Computed values

BaSbAs [Amm2, No. 38], at 1.5 gigapascals
functional: PBEsol
theoretical band gap: 0.00 eV

ScTaO₄ [I4̄m2, No. 119]
functional: LDA
frequency of the lowest Γ-point optical mode (negative values denote imaginary frequencies): 113.2 cm⁻¹

K5RbOTe2 [I4mm]
functional: MS0
average electron effective mass: 0.36 m_0

GaAlB₂P₄ [Amm2, No. 38], cell parameters taken from GaAlB₂As₄
functional: r2SCAN
frequency of the lowest Γ-point optical mode (negative values denote imaginary frequencies): 119.3 cm⁻¹

Ti2NbMg [P4/mmm]
functional: PBEsol
frequency of the lowest Γ-point optical mode (negative values denote imaginary frequencies): 156.8 cm⁻¹

CaPb₂SnTe₄ [P4/mmm, No. 123]
functional: PBEsol
ΘD (elastic): 200.8 K

Ta₅TiN₆ [Imm2, No. 44]
functional: PET-MAD-S 1.6 (machine-learned potential)
frequency of the lowest Γ-point optical mode (negative values denote imaginary frequencies): 151.6 cm⁻¹

Ba₃Mn₂O₅ [Immm, No. 71], cell parameters taken from Ba₃Cu₂O₅
functional: HISS
theoretical band gap: 0.00 eV

Ba₅AsP₇ [Cm, No. 8]
functional: r²SCAN+D4
hole effective mass (harmonic mean over directions): 0.810 m_0

Ga₅P₄Sb [R3m, No. 160]
functional: MS0
theoretical band gap: 0.19 eV

Ba2CuO3 [Immm]
functional: r2SCAN
remark: without LO-TO splitting
top zone-centre optical mode: 465 cm⁻¹

LaY₂Cu [P4mm, No. 99]
functional: HSE12s
remark: without LO-TO splitting
top zone-centre optical mode: 132 cm⁻¹

Ti₂MnVPt₄ [Cmmm, No. 65]
functional: HSE06
density of electronic states g(E) within roughly 0.2 eV on either side of the Fermi level: 0.362 states/eV per atom
spin polarisation near the Fermi level: -3.61 %
largest on-site spin moment: 4.315 μ_B

Sc3AlSi2 [Immm], +1.12% shear strain between [100] and [010]
functional: r2SCAN
frequency of the lowest Γ-point optical mode (negative values denote imaginary frequencies): 154.6 cm⁻¹

Ni2Pt2Al [C2/m]
functional: MACE-MPA-0 (machine-learned potential)
volume per atom: 13.4 Å³ per atom

TiCrRu₄Ir₂ [Cmmm, No. 65]
functional: r2SCAN
volumetric mass density: 13.48 g/cm^3
average nearest-neighbor distance: 2.640 angstrom
length of lattice vector a: 7.594 angstrom
b: 7.645 angstrom
unit-cell parameter c: 3.770 angstrom
mean interatomic distance between iridium and its 12 nearest neighbouring atoms: 2.685 angstrom

Ca6Mg3Ag2Au [Cmmm]
functional: r2SCAN
heat of formation: -0.26 eV per atom

RbYS₂ [R3̄m, No. 166]
functional: r2SCAN
volumetric mass density: 3.613 g/cm^3
average nearest-neighbor distance: 2.910 angstrom
length of lattice vector a: 4.067 angstrom
unit-cell parameter c: 22.96 angstrom
mean bond length between the Rb site and its 6 nearest neighbours: 3.324 angstrom
experiment: a = 4.044, c = 22.827 Å (302 K, diffraction)

LaAgIn₅ [P4/mmm, No. 123]
functional: r²SCAN+SOC
density of electronic states g(E) within roughly 0.4 eV on either side of the Fermi level: 0.408 states/eV per atom

TaRhP [P6̄2m, No. 189]
functional: PBEsol
remark: without LO-TO splitting
top zone-centre optical mode: 415 cm⁻¹

Zn₃S₂Te [P3m1, No. 156]
functional: PET-MAD-S 1.6 (machine-learned potential)
heat of formation: -0.81 eV per atom

Ta₇Cr [Cmmm, No. 65]
functional: HSE06
remark: without LO-TO splitting
top zone-centre optical mode: 241 cm⁻¹

RbGaBr₆ [P1, No. 1]
functional: r2SCAN
frequency of the lowest Γ-point optical mode (negative values denote imaginary frequencies): 17.37 cm⁻¹

MgCd₃Te₃S [Cm, No. 8]
functional: B1WC
theoretical band gap: 1.82 eV